Calculated properties

Within r2SCAN, the (0001) surface of LiSn3 [R-3m] is found to have an adsorption energy of whole NH3 in r2SCAN of -0.76 eV.

Within G0W0 with the Wannier-Mott model (from r2SCAN), Ga$_{2}$CdSiP$_{4}$ [I-42m] (remark: with the binding by the Wannier-Mott model) is found to have a calculated optical gap by G0W0 and the Bethe-Salpeter equation of 2.25 eV and an energy of the lowest direct exciton by G0W0 and the Bethe-Salpeter equation of 2.26 eV.

intermetallic Re$_{5}$RuAl$_{7}$ [P4/nmm] was studied in PBEsol, from the Fermi surface, where its mean plasma frequency equals 1.35 eV.

Within r2SCAN+rVV10, Rb2NiTe2 [C2/m] is found to have a volume of 32.8 Å³ per atom.

Experimentally, BaN2 (C2/c) has a volume of 18.39 Å³/atom (295 K, diffraction). barium pernitride [I4/mmm] was studied in r2SCAN+rVV10, where its volume equals 18.3 Å³ per atom.

Within r2SCAN, BeBaGeO$_{4}$ [P2$_{1}$/c] is found to have a calculated band gap of 4.75 eV.

Within r2SCAN+rVV10, the (111) lithium hexafluorogallate surface [Ia-3] is found to have an ionization potential of 8.59 eV.

The (21-30) surface plane of Zr$_{9}$Mo$_{4}$O$_{3}$ (zirconium molybdenum oxide) [P6$_{3}$/mmc] was studied in r2SCAN, where its surface energy equals 2.10 J/m².

Cs$_{2}$CdSnO$_{4}$ (cesium cadmium tin oxide) [I-4] was studied in r2SCAN, where its energy of formation equals -1.58 eV per atom.

Within r2SCAN+rVV10, GeSbAsTe5 [Pnma] is found to have an energy of formation of 0.01 eV per atom.

Pt3GaGe5 [P3m1] was studied in r2SCAN, where its energy of formation equals -0.36 eV per atom.

Within r2SCAN, VCoP [Pnma] is found to have a bulk modulus of 213 GPa.

Within r2SCAN+rVV10, La$_{2}$Se$_{2}$S [Pnma] is found to have a net moment of 0.00 μB per atom.

Within r2SCAN+rVV10, bismuth scandate [C2/c] is found to have a bulk modulus of 103 GPa.

InGa$_{2}$AlO$_{6}$ (indium gallium aluminum oxide) [C2/c] was studied in DD-r2SCANH with spin-orbit coupling, where its calculated band gap equals 5.25 eV.

Within r2SCAN, the (001) intermetallic PaPdGa$_{4}$Sn surface [P4/mmm] is found to have an adsorption energy of CO by r2SCAN of -0.99 eV.